DFT results

crystal  symmetry  system  functional  remark  result  measured
monoclinic Co$_{4}$Al$_{5}$Si  C2/m  -  GGA-PBEsol  -  volume per atom 13.0 Å³ per atom  -
TiHf2NbO8  Pmm2  -  GGA-PBEsol  -  DOS within ~0.4 eV of E$_{F}$ 0.146 states/eV per atom  -
triclinic Ag$_{7}$Cu$_{2}$ (0 0 1) surface  P-1  12.0 Å film  LDA  -  computed band-gap energy 0.00 eV  -
trigonal BaNbP$_{2}$O$_{8}$  P-3m1  -  BEEF-vdW  -  DOS within ~0.4 eV of E$_{F}$ 0.391 states/eV per atom  -
YRhZn  -  (10-10) film, about 12 Å thick (on the ordered crystal's own axes), with Co for the outermost Rh  HISS+SOC  -  DOS within ~0.2 eV of E$_{F}$ 0.317 states/eV per atom  -
trigonal zinc hexafluorotitanate  P-31c  neutral Ti vacancy (V$_{\mathrm{Ti}}$), 48-atom cell, from the pure elements  PET-OMat-S (machine-learned potential)  -  ΔE$_{f}$ 19.89 eV  -
orthorhombic In$_{2}$TeMoO$_{8}$ (1 0 0) surface  Cmmm  10.1 Å film  HISS  -  computed band-gap energy 0.00 eV  -
monoclinic NaP$_{2}$SbS$_{6}$  P2$_{1}$  Ge substituting for P (Ge$_{\mathrm{P}}$) (site 1 of 2), 1 in 8  LDA  -  cell spin magnetic moment 0.991 μ_B; largest local spin magnetic moment μ$_{spin}$ 0.210 μ_B  -
hexagonal BaPd$_{5}$  P6/mmm  -  r2SCAN+D3(BJ)+SOC  -  DOS within ~0.4 eV of E$_{F}$ 0.835 states/eV per atom  -
monoclinic TlCuBiCl$_{6}$ (1 0 0) surface  C2  13.8 Å film  HSE  -  VBM depth below vacuum 7.62 eV  -
cubic Ti$_{3}$Cu  Pm-3n  -  r2SCAN+rVV10  -  DOS within ~0.4 eV of E$_{F}$ 1.125 states/eV per atom  -
Zn3SSeTe  Imm2  -  PET-OMat-S (machine-learned potential)  without LO-TO splitting  maximum zone-center phonon frequency (no LO-TO splitting) 266 1/cm  -
α-Sr2CuB2O6  -  neutral oxygen vacancy (VO) (site 1 of 3), 44-atom host supercell, chemical potentials taken from the elemental phases  r²SCAN  -  ΔE$_{f}$ 4.41 eV  -
Fe3Ge  Pm-3m  Re substituting for Ge, 1 in 8  PBEsol+DMFT  -  largest screened d-shell local moment in the paramagnetic phase 1.784 μ_B; maximum equal-time d-shell moment 2.319 μ_B  -
pyrite-type SnO2  Pa-3  Pd substituting for Sn, 1 in 8  PET-MAD-S 1.6 (machine-learned potential)  -  energy of substitution 4.39 eV  -
monoclinic calcium tungstate  P2/c  -  r²SCAN  -  B$_{0}$ 84 GPa  CaWO4 (scheelite, I41/a): bulk modulus 74 GPa (powder, ADXRD in diamond-anvil cell)
orthorhombic CdHgZn$_{2}$Te$_{4}$  Pmm2  Mg substituting for Zn (Mg$_{\mathrm{Zn}}$), 1 in 8  MS0  -  computed maximum gap around the Fermi energy 0.677 eV; computed gap between the highest occupied and lowest unoccupied levels 0.677 eV  -
monoclinic Cu$_{2}$ZrTe$_{3}$  C2/m  P substituting for Te (P$_{\mathrm{Te}}$) (next to 2 Cu and 2 Zr), 1 in 12  GGA-PBEsol  doubtful: it relaxed to a cell whose proportions differ from the given one's by over 8%  energy of substitution 0.53 eV  -
CsBiH  P-1  -  MS-PBEl  -  computed band-gap energy 0.26 eV  -
tetragonal Sc$_{2}$Co$_{2}$GeSi  P4mm  -  GGA-PBEsol  -  volume per atom 15.1 Å³ per atom  -
tetragonal YScSe$_{2}$  P4/mmm  neutral Sc on the Se site (Sc$_{\mathrm{Se}}$) (next to 4 Sc and 2 Y), 32-atom cell, from the pure elements  r2SCAN+D3(BJ)-ATM+SOC  doubtful: it includes the strain energy of another functional's geometry  ΔE$_{f}$ 5.42 eV  -
WVS4  Cm  isolated sheet, layer number N = 1  rev-vdW-DF2  -  DOS within ~0.2 eV of E$_{F}$ 0.531 states/eV per atom  -
K2NaCuF6  Fm-3m  Au substituting for Cu, 1 in 4  GGA-PBEsol  -  energy of substitution 2.51 eV  -
ZrCd  P4/nmm  neutral Cd vacancy, 36-atom cell, Cd-rich  r2SCAN+rVV10  -  ΔE$_{f}$ 1.43 eV  -
Pd6InSb  P-6m2  Ga substituting for In, 1 in 6  r²SCAN  -  energy of substitution 0.21 eV  -
Fe6Co5Ni  -  (10-10) film, about 10 Å thick ({211} on the underlying cubic axes), with Pt for the outermost Fe  HSE12s  -  magnetization M 2.24 Bohr magnetons per atom  -
orthorhombic Pt$_{4}$LiCu$_{11}$  Ama2  far pair  r²SCAN  -  closest separation of the Li atom pair 4.504 Å  -
SrNiF6  R-3m  -  HSE  -  a-axis lattice constant 7.179 Å; c-axis lattice parameter 6.662 Å; crystallographic density D$_{x}$ 4.361 g/cm3; mean nearest-neighbour distance 1.877 Å; minimum nearest-neighbour distance 1.764 Å  a = 7.074, c = 6.656 Å (diffraction)
hexagonal Zr$_{2}$VFe$_{3}$ (10-10) surface  P6$_{3}$/mmc  4.3 Å film  GGA-PBEsol  doubtful  γ$_{surf}$ 2.58 J/m^2  -
rhombohedral ZnInAsTe  R3m  Cl substituting for Te (Cl$_{\mathrm{Te}}$), 1 in 7  r²SCAN  -  computed maximum gap around the Fermi energy 0.649 eV; computed gap between the highest occupied and lowest unoccupied levels 0.000 eV  -
BaAg2Sb2  Cmme  Sr substituting for Ba, 1 in 6  rMS-RPBEl  doubtful: it includes the strain energy of another functional's geometry  energy of substitution 0.36 eV  -
Sr2CaAu  Pnma  (010) surface, 10.3 Å film  HSE  -  work function φ 2.57 eV  -